InNaK2F6 double perovskite / PBE / magnetic moment per atom 0.00 μB per atom
ThBC (space group #12) / r2SCAN / magnetic moment per atom 0.00 μB per atom
Fe2CuAgTe4 (space group #6) / r2SCAN / magnetic moment per atom 0.00 μB per atom
Sn2Cu2Mg2Ba (space group #166) / r2SCAN / magnetic moment per atom 0.00 μB per atom
SrAu2SnSe4 (space group I222) / HSEsol / magnetic moment per atom 0.00 μB per atom
GaHgBa (space group #194) / r2SCAN+rVV10 / magnetic moment per atom 0.22 μB per atom
Nb2TiCrO8 (space group #44) / r2SCAN+rVV10 / magnetic moment per atom 0.00 μB per atom
ZnCeF6 (space group #148) / r2SCAN+U / magnetic moment per atom 0.00 μB per atom
Th9CN2 (space group #139) / PBE / magnetic moment per atom 0.00 μB per atom
Ir2Ba2Li2O9 (space group #5) / r2SCAN / magnetic moment per atom 0.00 μB per atom
AcMg2InSe5 (space group Cmc21) / r2SCAN+rVV10 / magnetic moment per atom 0.00 μB per atom
NaLiGeF6 (space group P312) / r2SCANh / magnetic moment per atom 0.00 μB per atom
LiNi2H3 (space group P3112) / r2SCAN / magnetic moment per atom 0.00 μB per atom
Rb2C2O5 (space group #2) / r2SCAN / magnetic moment per atom 0.00 μB per atom
Cr2O3F (space group #7) / r2SCAN+U / magnetic moment per atom 0.83 μB per atom
U3As2N3 (space group P3m1) / r2SCAN (remark: the magnetic order is undecided) / magnetic moment per atom 0.00 μB per atom
BiSrO2I (space group #63) / r2SCANh / magnetic moment per atom 0.00 μB per atom
Mn2BaGe2 (space group #139) / r2SCAN / magnetic moment per atom 0.00 μB per atom
BiBaK (space group #216) / vdW-DF-cx / magnetic moment per atom 0.00 μB per atom
ilmenite NiTiO3 (space group R-3) / PBE / magnetic moment per atom 0.00 μB per atom [expt.: saturation moment per atom = 0.446 μB (in a saturating field, 1.5 K, pulsed-field magnetisation)]
TlVS2O8 (space group #12) / r2SCAN+U (remark: the magnetic order is undecided) / magnetic moment per atom 0.00 μB per atom
Cu3BSe3 (space group R3) / r2SCAN / magnetic moment per atom 0.00 μB per atom
AlKSi (space group #164) / r2SCAN / magnetic moment per atom 0.00 μB per atom
YbAg (space group Pnma) / r2SCAN / magnetic moment per atom 0.00 μB per atom